First-principles data

Task: estimate the DD-PBE0 result for BrCl (space group Cm).
Answer: theoretical band gap Eg 3.59 eV

Task: estimate the LDA (VWN) result for Cl2ILi (space group R-3m).
Answer: theoretical band gap Eg 1.91 eV

Q: What does PBEsol give for the molybdenum tin nitride Mo2SnN (space group P6_3/mmc)?
A: The theoretical band gap Eg is 0.00 eV.

Q: What does LDA give for the calcium niobium phosphide CaNbP (space group P4/nmm) (same cell size and shape as CaZrP)?
A: The theoretical band gap Eg is 0.00 eV.

Task: estimate the r2SCAN result for LiC2HO2 (space group P-1).
Answer: theoretical band gap Eg 3.59 eV

Q: What does r2SCAN0 give for BiSb3Se4Te2 (space group Cm)?
A: The theoretical band gap Eg is 1.13 eV.

Q: What does PBEsol give for hexagonal CdSe ((10-10) plane strained biaxially by +1%, remaining dimensions unchanged)?
A: The theoretical band gap Eg is 0.46 eV.
Experiment gives unstrained CdSe (P63mc) a band gap of 1.7 eV (300 K).

Task: estimate the DD-RSH-CAM+SOC result for the barium strontium carbide Ba3SrC8 (space group C2) (under +5.4% shear between [100] and [010]).
Answer: theoretical band gap Eg 4.85 eV

Task: estimate the PBEsol result for kesterite-type Cu2S4SnZn (-4.5% uniaxial strain parallel to [001]) (remark: doubtful: the gap is so narrow that the bands may be crossed or inverted).
Answer: theoretical band gap Eg 0.05 eV

Task: estimate the HSE06 result for CrB-type BNb ((010) plane strained biaxially by +4.5%, remaining dimensions unchanged).
Answer: theoretical band gap Eg 0.00 eV
In the lab, unstrained BNb (Cmcm) shows a band gap of 0 eV (a metal, no gap).

Q: What does HSE06 give for L21 Co2GaMn ((111)-plane biaxial strain: -2%)?
A: The theoretical band gap Eg is 0.00 eV.
Experiment gives unstrained Co2GaMn (Fm-3m) a band gap of 0 eV (a metal, no gap).

Task: estimate the DSH result for K2PtCl6-type Cl6Rb2Ti.
Answer: theoretical band gap Eg 5.53 eV